DFT results

When monoclinic AsClFeZn (Cm) (+1.2% equibiaxial strain in (001)) is calculated with DFT-LDA, the maximum site-projected spin moment is 3.196 Bohr magnetons.
We ran MACE-MPA-0 (machine-learned potential) on hexagonal AgIr6Ni (P-6m2) (remark: without LO-TO splitting) and found that its maximum zone-center phonon frequency (no LO-TO splitting) is 205 cm⁻¹.
When Mg2HgZnO4 (Imm2) is calculated with GGA-PBE, the density ρ is 6.645 g/cm3, the mean NN distance is 2.069 Å, the a-axis lattice constant is 4.213 Å, the unit cell dimension b is 4.219 Å and the lattice parameter c is 21.29 Å.
We ran r²SCAN on In2O3 (R3m) and found that its theoretical minimum direct band gap is 1.515 eV. As measured, In2O3 (Ia-3) has an optical gap of 3.75 eV (direct, undoped).
When orthorhombic ordered Na0.5Li0.5CoO2 (Pmm2) ([001] axis strained uniaxially by -0.8%) is calculated with GGA-PBEsol (remark: doubtful), the N(E) within ~0.2 eV of EF is 0.389 states/eV per atom.
We ran GGA-PBE on a sheet of BrGe2P (biaxial in-plane strain ε = -2.4%) and found that its mean NN distance is 2.497 Å, its thickness between the outermost atoms is 8.774 Å, its shortest center-to-vertex distance in the Ge coordination polyhedron is 2.410 Å and its maximum distance from Ge to its first-shell neighbors is 2.932 Å.
When tetragonal EuPt2S2Se (P4_12_12) is calculated with PBE+U, the a-axis lattice constant is 7.272 Å and the lattice parameter c is 12.29 Å.
When hexagonal CGeSi2 (P-6m2) (under 8 GPa) is calculated with rev-vdW-DF2, the volume is 14.4 Å3/atom.
We ran GGA-PBEsol on orthorhombic ordered Si0.5Ge0.5 (Pmma) and found that its theoretical minimum direct band gap is 0.496 eV.
We ran MACE-MPA-0 (machine-learned potential) on orthorhombic Ca2O6SnTi (Pmm2) (remark: doubtful: the cell is unstable against strain in DFT) and found that its bulk modulus B is 102 GPa.
We ran DFT-LDA on tetragonal Al2KZn2 (I4/mmm) and found that its N(E) within ~0.2 eV of EF is 0.462 states/eV per atom.
When M'-yttrium tantalate (P2/c) (-2.4% equibiaxial strain in (001)) is calculated with PET-OMat-S (machine-learned potential), the strain energy is 11.03 meV/atom and the ⟨σ∥⟩ (tension positive) is -6.172 GPa.
We ran r²SCAN on Ga2TeS (R-3m) (+1% biaxial strain in the (10-10) plane, other dimensions held) and found that its N(E) within ~0.2 eV of EF is 0.436 states/eV per atom, its ⟨vF⟩ is 8.199 10⁵ m/s, its strain energy is 1.868 meV/atom and its ⟨σ∥⟩ (tension positive) is 1.317 GPa.
We ran GGA-PBE on orthorhombic FeNi6Pt (Cmcm) (under biaxial strain of +1.5% in the (010) plane, other dimensions fixed) and found that its N(E) within ~0.4 eV of EF is 1.147 states/eV per atom, its spin polarisation near the Fermi level is -58.84 % and its maximum site-projected spin moment is 2.892 Bohr magnetons.
When monoclinic ordered Hf0.5Zr0.5Se2 (P2_1/m) is calculated with GGA-PBE (remark: doubtful), the mean high-frequency relative permittivity is 13.31 and the long-wavelength index of refraction (isotropic average) is 3.648.
When orthorhombic MoSe4V (Cmmm) is calculated with GGA-PBE, the density ρ is 6.054 g/cm3, the mean NN distance is 2.476 Å, the a-axis lattice constant is 8.620 Å, the unit cell dimension b is 8.738 Å, the lattice parameter c is 3.371 Å and the mean Mo-site bond distance (CN = 6) is 2.522 Å.
When hexagonal Al2CeLaSn2 (P-6m2) is calculated with GGA-PBEsol, the heat of formation is -0.53 eV per atom.
We ran PBE+D3(BJ) on HfTi4Se10 (P-3m1) (+0.75% uniaxial strain along [1-100]) and found that its strain averaged over the two transverse directions is -0.145 %.
We ran r²SCAN on orthorhombic Bi2Mn2O9Rh2 (Pbam) and found that its net spin moment is 0.67 μB/atom.
When cubic europium titanate ([110] axis strained uniaxially by +2%) is calculated with GGA-PBE, the net spin moment is 1.37 μB/atom. In the lab, unstrained EuTiO3 (perovskite, slightly tetragonal at low temperature, I4/mcm) shows a saturation moment per atom of 1.346 μB (powder, SQUID magnetometry).
When Na3Cr3GeO8 (P2/m) (-1% uniaxial strain along [010]) is calculated with GGA-PBEsol (remark: doubtful), the electron effective mass m* is 2.09 m₀.
When a sheet of Ge3O9Sb2 (uniaxially strained in-plane by +1.5%, normal to a shortest lattice vector, remaining dimensions unchanged) is calculated with LAK, the IP is 6.67 eV.
When hcp technetium is calculated with GGA-PBE, the N(E) within ~0.2 eV of EF is 1.055 states/eV per atom and the ⟨vF⟩ is 5.121 10⁵ m/s.
When WMoS4 (P-6m2) is calculated with B3LYP, the theoretical band gap Eg is 1.82 eV. In experiments on WMoS4 (alloy, P63/mmc), the band gap is 1.4 eV (photoluminescence at ambient conditions).